Zr3HfO8 (Pmmm, orthorhombic); PBE0; computed lowest direct bandgap 5.768 eV
Mo2SSe3 (P3m1, trigonal), under biaxial strain of +1% in the (0001) plane; PBEsol; computed lowest direct bandgap 1.024 eV
Sn3S4Se2 (P-3m1, trigonal); B3LYP; computed lowest direct bandgap 2.274 eV
In4S5Se (C2, monoclinic), [100] axis strained by +1%, remaining dimensions unchanged; PW91; computed lowest direct bandgap 0.422 eV
Sn2MgO5 (Cmcm, orthorhombic); PBE; computed lowest direct bandgap 2.144 eV
MoWSe4 (Pmmn, orthorhombic), -1.5% strain applied along the [001] axis; LDA; computed lowest direct bandgap 0.989 eV [measured: unstrained MoWSe4 (alloy, P63/mmc): smallest direct gap = 1.6 eV (80 K, reflectance)]
molybdenum(IV) oxide, atomically thin sheet; PBE; computed lowest direct bandgap 1.725 eV
Al2B3N5 (Cm, monoclinic); LDA; computed lowest direct bandgap 2.934 eV
SnZrPb2O6 (P4/mmm, tetragonal), at 2.5 gigapascals; r2SCAN; computed lowest direct bandgap 2.886 eV
TiHfPbCaO6 (Pm, monoclinic), at 6 gigapascals; HSE06 (remark: doubtful: the cells may differ in a second way, such as a distortion that only some of them made, so their differences needn't come from the stated change); computed lowest direct bandgap 4.296 eV
CsO3Cl (R3m), +1.5% biaxial strain in the (11-20) plane; PBE; computed lowest direct bandgap 5.395 eV
W3MoSe6Te2, atomically thin sheet; HSE06@PBE; computed lowest direct bandgap 1.845 eV